According to DFT-PBEsol, the tantalum pentoxide(010) surface (Cmmm, orthorhombic) (film thickness 6.5 Å) has a CBM depth below vacuum of 3.7 eV. In experiments on Ta2O5 (phase not stated), the electron affinity is 3.3 eV.
According to DFT-HSE06, the GaAlAs2(11-20) surface (P3m1, trigonal) (film thickness 8.0 Å) has a CBM depth below vacuum of 3.7 eV.
According to DFT-HSE06, the (001) surface of galena (PbS) (Fm-3m) (17.7 Å film) has a CBM depth below vacuum of 3.2 eV. When PbS (Fm-3m) is measured, the electron affinity is 4.6 eV (300 K).
According to DFT-PBE, the GaAlAsSb(11-20) surface (P3m1, trigonal) (film thickness 4.2 Å) has a CBM depth below vacuum of 3.8 eV.
At the DFT-r2SCAN level, the SnGe(11-20) surface (R-3m, rhombohedral) (8.6 Å slab, dangling bonds saturated with H) shows a CBM depth below vacuum of 3.9 eV.
According to PBE+D3(BJ), the zinc-blende gallium phosphide(110) surface (film thickness 7.7 Å) has a CBM depth below vacuum of 4.0 eV. As measured, it has an electron affinity of 3.74 eV ((110) face, photoemission ionisation energy less the band gap).
According to revPBE, the (11-20) surface of CaCN2 (R-3m) (5.6 Å film) has a CBM depth below vacuum of 1.4 eV.
According to PBE+D3, the InGaMgO4(11-20) surface (R3m, rhombohedral) (film thickness 5.0 Å) has a CBM depth below vacuum of 4.0 eV.
At the rev-vdW-DF2 level, an atomically thin sheet of I-copper tungsten sulfide (2-layer) shows a CBM depth below vacuum of 4.3 eV.
At the rSCAN level, the Al2PAs(11-20) surface (R3m, rhombohedral) (film thickness 9.9 Å) shows a CBM depth below vacuum of 4.7 eV.
At the r2SCAN+D3(BJ)-ATM level, an atomically thin sheet of BiSb5Te9 (Cm, monoclinic) (2-layer) shows a CBM depth below vacuum of 4.3 eV.
According to PBEsol+D3, an atomically thin sheet of Bi2Sb2Se3Te3 (C2/m, monoclinic) (2-layer) has a CBM depth below vacuum of 4.7 eV.